Computed values

According to r2SCAN+U, MnU2O6 (space group Immm) has an energy of formation of -3.25 eV per atom. According to r2SCAN+rVV10, ZnMnSe2 (space group Pmc21) has a density of 4.91 g/cm³, an energy above competing phases of 22 meV/atom and a cohesive energy of 3.49 eV/atom. Measurements on Zn0.5Mn0.5Se (alloy, wurtzite, P63mc) find a density of 4.7869 g/cm³ (X-ray density, X-ray diffraction). According to r2SCAN, NaYF4 (space group P3) has a shear modulus of 45 GPa and a Young's modulus of 114 GPa. At the r2SCAN+rVV10 level, K5Ti3O8 (space group P-1) shows a density of 2.31 g/cm³, an energy above competing phases of 152 meV/atom and a cohesive energy of 5.19 eV/atom. At the r2SCAN level, Pt₂Si₃ (space group #194) shows a net moment of 0.00 μB per atom. According to r2SCAN+U, LaNi₂O₆ (space group #162) has a volume of 11.8 Å³ per atom. According to PBE, KBaTaSe4 (space group P21/m) has a net moment of 0.00 μB per atom. According to r2SCAN, Ni₄As₃Se₅ (space group #146) has a net moment of 0.06 μB per atom. At the HSE06 level, NaV₂O₅ (space group #59) shows a computed band gap of 1.54 eV. Experiment gives it an optical gap of 0.9 eV (single crystal, 300 K, ellipsometry). According to r2SCAN+rVV10, CsGdBeTe₃ (space group #63) has a largest atomic moment of 7.01 μB, a magnetisation of 0.00 T and a lead of parallel spins over the best other order of -2 meV per magnetic atom. At the HSE06 level, CaTiO₃ (space group #127) shows a computed least direct gap of 3.71 eV and a density of 4.06 g/cm³. In the lab, CaTiO3 (orthorhombic perovskite, Pnma) shows a smallest direct gap of 3.5 eV (Gamma-Gamma, approximate). In the lab, CaTiO3 (perovskite, Pnma) shows a density of 4 g/cm³ (specific gravity). According to r2SCAN, Li₂TlFeO₄ (space group #121) has a largest atomic moment of 3.65 μB, a magnetisation of 0.00 T and a lead of parallel spins over the best other order of -20 meV per magnetic atom. At the BEEF-vdW level, Ba₂Nb₃O₉ (space group #123) (compare: mixture) shows a formation energy in BEEF-vdW of -2.850 eV per atom, a spread of the formation energy over BEEF-vdW's ensemble of 0.286 eV per atom, a spread of the energy above the mixture of its competing phases of 9 meV per atom and a share of the ensemble in which it lies below the mixture of its competing phases of 0.0 %. According to r2SCAN+rVV10, Mn2ScO4H (space group P2/c) has a largest atomic moment of 3.84 μB, a magnetisation of 0.00 T and a lead of parallel spins over the best other order of -186 meV per magnetic atom. According to r2SCAN, Sm₃Bi₅ (space group #139) has an energy of formation of -0.78 eV per atom. According to r2SCAN, CaNi₄P₃ (space group #123) has a net moment of 0.00 μB per atom. According to r2SCAN+U, LiVO₃ (space group #12) (nonmagnetic calculation) has an energy of formation of -2.39 eV per atom. At the r2SCAN level, Ca2PbSnO6 (space group R3) (no spin) shows an energy of formation of -2.22 eV per atom. At the diffusion Monte Carlo on cohesion (with LDA's fixed nodes) level, MgBe₂As₂ (space group #164) shows a cohesive energy by diffusion Monte Carlo of 3.23 eV per atom. At the r2SCAN+rVV10 level, K₂AgVS₄ (space group #70) shows a density of 2.99 g/cm³, an energy above competing phases of -12 meV/atom and a cohesive energy of 3.89 eV/atom. At the PBEsol+U+V (U and V by linear response) level, LiCaCrF6 (space group P-31c) (element: Cr) shows a largest moment of an atom by PBEsol+U+V of 2.39 μB. According to r2SCAN+rVV10, PbBiSe₂Br (space group #12) has a volume of 31.3 Å³ per atom. According to r2SCAN+U, LuCrO₃ (space group #161) has a density of 8.24 g/cm³ and an energy above competing phases of 61 meV/atom. According to PBE, GdB₁₂ (space group #225) has a net moment of 0.00 μB per atom.